Simulation summary

LiPt$_2$Zn (space group Fm-3m) / r2SCAN / heat of formation -0.6 eV/atom
LiMnSe$_2$ (space group P-6m2) / PBE / heat of formation -0.6 eV/atom
C15 GdFe$_2$ (space group Fd-3m) / r2SCAN / heat of formation 0.0 eV/atom [experiment: formation enthalpy = -35 kJ/mol (at 298 K, by solution calorimetry)]
OsReO$_4$ (space group Cmmm) / r2SCAN / heat of formation -1.3 eV/atom
CsGeF$_5$ (space group P-62c) / PBE / heat of formation -2.6 eV/atom
BaSrZrO$_4$ (space group Pbcm) / r2SCAN / heat of formation -3.4 eV/atom
BiHgO$_2$Br (space group C2/c) / r2SCAN+D4 / heat of formation -0.9 eV/atom
Pb7S2Br10 (space group Pm), no spin / PBE / heat of formation -0.8 eV/atom
UPSe (space group P4/nmm) / r2SCAN / heat of formation -1.3 eV/atom
Sr$_6$Sn$_2$OF (space group Fm-3m) / r2SCAN / heat of formation -1.6 eV/atom
chalcopyrite BeSiAs$_2$ (space group I-42d) / r2SCANh / heat of formation -0.3 eV/atom
SrCuAu (space group P-6m2) / r2SCAN / heat of formation -0.5 eV/atom